| formula | symmetry | case | functional | remark | result | observed |
|---|---|---|---|---|---|---|
| TaTlSe4 | P-6m2, hexagonal | - | r²SCAN+D3(BJ) | - | density 8.022 g/cc; mean nearest-neighbour distance 2.706 Å; cell parameter a 3.564 Å; cell parameter along the c axis 13.19 Å; average nearest-neighbor distance at the 6-coordinate Tl site 2.789 Å | - |
| Ag3AsSe3 | R3c, rhombohedral | - | r2SCAN meta-GGA | - | volume per atom 23.9 Å³/atom | volume = 23.06 Å³/atom (diffraction) |
| Al2NiRh | P4/mmm, tetragonal | - | GGA-PBE | without LO-TO splitting | maximum zone-center phonon frequency (no LO-TO splitting) 388 1/cm | - |
| ordered NiGe0.5Si0.5 | Pmc21, orthorhombic | under biaxial strain of +2.4% in the (001) plane | GGA-PBE | - | DOS within ~0.2 eV of EF 0.317 states/eV per atom | - |
| InBP2 | P3m1, trigonal | - | GGA-PBEsol | - | volume per atom 17.7 Å³/atom | - |
| spinel cadmium orthostannate | - | - | r2SCAN meta-GGA | - | volume per atom 14.0 Å³/atom | Cd2SnO4 (Pbam): volume = 12.51 Å³/atom (diffraction) |
| WTiNb2O8 | Cm, monoclinic | +0.75% axial strain in the [001] direction | r2SCAN meta-GGA | - | cell parameter a 12.49 Å; cell parameter along the b axis 3.987 Å; cell parameter along the c axis 6.425 Å; density 5.949 g/cc; mean nearest-neighbour distance 1.916 Å; shortest center-to-vertex distance in the Ti coordination polyhedron 1.838 Å | - |
| ZrTiC2 | C2/m | - | GGA-PBEsol | - | DOS within ~0.2 eV of EF 0.154 states/eV per atom | - |
| Co2NiPt | I4/mmm | - | GGA-PBEsol | - | magnetic moment 1.13 μB/atom | - |
| ZnCdSSe | P-6m2, hexagonal | - | rev-vdW-DF2 | - | density 4.576 g/cc; mean nearest-neighbour distance 2.470 Å; cell parameter a 4.133 Å; cell parameter along the c axis 14.17 Å; average nearest-neighbor distance at the 3-coordinate Cd site 2.462 Å | - |
| VWS4 | P-6m2, hexagonal | - | DFT-LDA | - | magnetic moment 0.00 μB/atom | - |
| MgZn7O8 | P3m1 | -3% biaxial strain in the (0001) plane | GGA-PBEsol | - | cell parameter a 3.147 Å; cell parameter along the c axis 21.43 Å; density 5.510 g/cc; mean nearest-neighbour distance 1.954 Å; shortest center-to-vertex distance in the Mg coordination polyhedron 1.936 Å; d_max from Mg to its first coordination shell 1.963 Å | - |
| alpha-mercury(II) iodide | - | - | LDA (VWN) | - | direction-averaged hole mass mh (harmonic mean) 0.418 m_0 | HgI2 (phase not stated): hole mass = 1.025 m_e (in the basal plane, polaron mass, at 5 K or lower, cyclotron resonance) |
| YGaN2 | R-3m | - | PET-MAD-S 1.6 (machine-learned potential) | - | lowest zone-center optical phonon frequency (negative if imaginary) 95.01 1/cm | - |
| PdTiGe2 | Pmn21, orthorhombic | +1.12% shear, axes [001] and [100] | GGA-PBEsol | - | DOS within ~0.2 eV of EF 0.353 states/eV per atom; energy relative to the unstrained structure 0.123 meV/atom; shear component of the stress tensor 0.206 GPa | - |
| AuZnGe2 | Pmn21, orthorhombic | - | GGA-PBEsol | - | DOS within ~0.2 eV of EF 0.406 states/eV per atom | - |
| wurtzite boron monophosphide | - | at a pressure of 7.5 GPa | HSE06@PBE | - | theoretical minimum direct band gap 3.615 eV | BP (F-43m): smallest direct gap = 4.25 eV (film, photo- and electroreflectance) |
| Al2Ga3As4Sb | R3m, rhombohedral | under biaxial strain of +1.6% in the (0001) plane | GGA-PBEsol | - | energy relative to the unstrained structure 5.255 meV/atom; mean in-plane normal stress in the tension-positive convention 2.224 GPa | - |
| bismuth indate | C2/m, monoclinic | - | GGA-PBEsol | - | CBM effective mass 0.29 m_0 | - |
| Ga3InSe3S | P3m1, trigonal | under biaxial strain of -2.4% in the (0001) plane | PBE+D3(BJ) | - | energy relative to the unstrained structure 10.03 meV/atom; mean in-plane normal stress in the tension-positive convention -2.735 GPa | - |
| ReMoW2S8 | Imm2, orthorhombic | - | PBE+D3(BJ) | - | d_max from W to its first coordination shell 2.409 Å | - |
| Zr2SrBaO6 | Imm2, orthorhombic | at a pressure of 8 GPa | DFT-LDA | doubtful | direction-averaged hole mass mh (harmonic mean) 2.485 m_0 | - |
| fluorite-type cobalt disilicide | - | +2% axial strain in the [111] direction | GGA-PBE | - | DOS within ~0.2 eV of EF 0.359 states/eV per atom; average Fermi velocity 7.150 10⁵ m/s; energy relative to the unstrained structure 3.140 meV/atom; σ (uniaxial, tension positive) 4.076 GPa | - |
| Ge3Si5C4 | Pm | -1.6% biaxial strain in the (100) plane | r2SCAN meta-GGA | - | DOS within ~0.4 eV of EF 0.166 states/eV per atom; mean in-plane normal stress in the tension-positive convention -3.691 GPa | - |